[r²SCAN+rVV10] ferroelectric LiNbO3 (R3c, rhombohedral), (11-20)-oriented surface, 7.7 Å thin film: E_vac − E_CBM = 4.18 eV [experiment: LiNbO3 (R3c): electron affinity = 1.5 eV]
[optB88-vdW] NbWS4 (P-6m2, hexagonal), neutral W_Nb, supercell size: 24 atoms, reference: pure elements (remark: doubtful: it includes the strain energy of another functional's geometry): ΔEf = 0.40 eV
[DFT-PBEsol] Si6GeC2Sn3 (Cm, monoclinic): mean atomic volume = 18.5 Å3/atom
[PET-OMat-S (machine-learned potential)] orthorhombic PbO, In_Pb, 1 out of 16 (remark: doubtful: it includes the strain energy of another functional's geometry): energy of substitution = 0.55 eV
[DFT-r2SCAN] ordered Mg0.5Hg0.5S (P4/mmm, tetragonal), (110)-oriented surface, 16.3 Å thin film: E_vac − EF = 4.89 eV
[DFT-PBEsol] FeNi3B4 (Amm2, orthorhombic), (010)-oriented surface, 7.1 Å thin film: electronic density of states near the Fermi level (within about 0.2 eV) = 0.439 states/eV per atom, spin polarization near the Fermi level = -7.47 %, maximum spin magnetic moment on a single atom = 1.560 Bohr magnetons
[MACE-MPA-0 (machine-learned potential)] Mg2CdZn2O5 (R3m): shear modulus (VRH average) = 36.63 GPa, VRH Young's modulus = 98.54 GPa, elastic stiffness coefficient c11 = 166.9 GPa, elastic stiffness coefficient c12 = 76.15 GPa, elastic stiffness coefficient c13 = 67.88 GPa, elastic stiffness coefficient c33 = 196.7 GPa
[DFT-PBE] Ruddlesden-Popper Ba2SnO4 (I4/mmm, tetragonal): mean atomic volume = 17.3 Å3/atom [experiment: volume = 16.17 Å³/atom (diffraction)]
[CHGNet 0.3.0 (machine-learned potential)] ordered NiSe0.5S0.5 (P-6m2, hexagonal), (11-20)-oriented surface, 5.4 Å thin film: surface energy σ = 0.18 J m-2
[DFT-PBE] ordered GeS0.5Te0.5 (Cm, monoclinic), (010)-oriented surface, 6.1 Å thin film: surface energy σ = 0.29 J m-2
[DFT-PBE] PtTe2, Ta_Pt in a sheet, 1 out of 12: energy of substitution = 0.99 eV
[DFT (LDA)] 2H-VS2 (P63/mmc), sheet, 5 layers: net magnetization = 0.20 μB per atom
[DFT-PBE] Sc2TaNbO8 (Cmmm), (010) surface, 10.4 Å film: ionization potential (IP) = 7.03 eV
[DFT-r2SCAN] LiHg3, thin film exposing the (0001) face, roughly 7 angstroms thick: E_vac − EF = 4.01 eV
[DFT-PBEsol] TiWGe2Si2 (F222, orthorhombic): wavenumber of the lowest-lying optical phonon at the Brillouin zone centre (negative if imaginary) = 113.6 1/cm
[DFT-PBEsol] anti-CdCl2-type Cs2O: E_form = -1.09 eV/atom [experiment: formation enthalpy = -345.9 kJ/mol (298 K, thermochemical tables)]